According to TM, SiSn in I2_13, No. 199 has a DOS within ~0.4 eV of EF of 0.378 states/eV per atom.
According to HSE06, rhombohedral perovskite KNbO3 has a mass per unit volume of 4.610 g/cc, a mean nearest-neighbor separation of 2.049 Å, an a of 5.671 Å, a c of 6.983 Å and a ⟨d⟩ from the K site to its 12 NNs of 2.843 Å. Experimentally, KNbO3 (Amm2) has a density of 4.59 g/cm³ (298 K).
At the PBEsol level, RbNa2CuO2 in Pnnm shows an elastic-constant Debye temperature TD of 280.3 K.
At the HSE06 level, SrMgAg2Si2 in P-3m1, No. 164 shows a formation energy from the elements of -0.18 eV atom⁻¹.
According to PET-OMat-S (machine-learned potential), Ga4AlInN2As4 in P1, No. 1 has a formation energy from the elements of -0.24 eV atom⁻¹.
According to PBEsol, cubic LaH2 (+3% biaxial strain in the (110) plane, other dimensions held) has a bulk resistivity at room temperature of 18.2 μΩ·cm. As measured, unstrained LaH2 (Fm-3m) has a resistivity of 30 μΩ cm (295 K).
At the PBEsol level, NbRh2Al in Fm-3m, No. 225 shows a V/N of 14.7 Å³ per atom.
According to HSE06, Rb2K2HgP2 in R-3m, No. 166 has a computed band-gap energy of 1.48 eV.
At the r2SCAN level, ZnO in P3m1, No. 156 (+2.4% biaxial strain in the (0001) plane) shows an elastic strain energy of 10.12 meV atom⁻¹ and a ⟨σ∥⟩ (tension positive) of 5.661 GPa.
At the PBEsol level, Ba3NiO4 in R-3c, No. 167 (+1.2% uniaxial strain along [11-20]) shows a V/N of 17.9 Å³ per atom.
According to LDA, Y2S3 in Fddd, No. 70 (on the lattice of Sc2S3) has a computed band-gap energy of 0.81 eV. Measurements on unstrained Y2S3 (monoclinic, P21/m) find a band gap of 2.58 eV.
At the PBEsol level, BeMg2Zn2Te5 in R3m, No. 160 (+1.2% uniaxial strain along [1-100]) shows an elastic strain energy of 0.675 meV atom⁻¹ and a uniaxial stress (tension positive) of 0.629 GPa.
According to r2SCAN, AlGaSe5 in I-4, No. 82 (at 1 GPa) has an a of 7.294 Å, a c of 6.395 Å, a mass per unit volume of 4.798 g/cc, a mean nearest-neighbor separation of 2.451 Å, a shortest bond length from Al to its first coordination sphere of 2.414 Å and a largest Al–ligand distance in the first coordination shell of 2.414 Å.
According to HISS+SOC, IrGe2 in P6/mmm has a DOS within ~0.2 eV of EF of 0.542 states/eV per atom and a relative total energy (Fm-3m phase taken as zero) of 982.3 meV atom⁻¹.
At the PET-OMAD-S (machine-learned potential) level, Cu2HgSnSe3Te in Cm, No. 8 (-1.5% biaxial strain in the (010) plane) shows a V/N of 25.0 Å³ per atom.
According to HSE06, W2SiP in P4mm, No. 99 has an elastic tensor component C13 of 141.9 GPa, an elastic tensor component C33 of 510.5 GPa, an elastic tensor component C44 of 193.9 GPa, a νH of 0.205, a polycrystalline P-wave velocity of 6.359 km s⁻¹ and an aggregate shear-wave velocity VS of 3.872 km s⁻¹.
According to HSE06, ScAlN2 in R3m (+1% uniaxial strain along [0001]) has a computed min. direct gap of 4.447 eV.
According to HSE06, SnCd3SSe3 in R3m, No. 160 (at 0.5 GPa) has a V/N of 23.1 Å³ per atom.
At the PBEsol level, Pb2BiI in R-3m, No. 166 shows a G_VRH of 17.53 GPa, an E_Hill of 44.98 GPa, an elastic tensor component C11 of 60.27 GPa, an elastic tensor component C12 of 21.21 GPa, an elastic tensor component C13 of 26.44 GPa and an elastic tensor component C33 of 43.66 GPa.
According to PBEsol+D3(BJ), MgZn4HgO6 in C2, No. 5 (remark: doubtful: the cell and its end members may not have kept one structure) has an E_mix (ref. Mg5HgO6 and Zn5HgO6, both C2/m) of -0.265 meV atom⁻¹.
According to HSE06, Cu2HgPbS2Te2 in Fmm2 has a computed band-gap energy of 0.00 eV.
At the PBEsol level, Na3WO3F3 in R3, No. 146 shows a conduction-band effective mass of 2.40 mₑ.
At the OFR2 level, TaW3 in Immm, No. 71 shows a V/N of 16.2 Å³ per atom.
At the HISS+SOC level, Zn3Ga2 in P-3m1, No. 164 shows a lowest zone-centre optic mode frequency (negative when imaginary) of 62.83 cm⁻¹.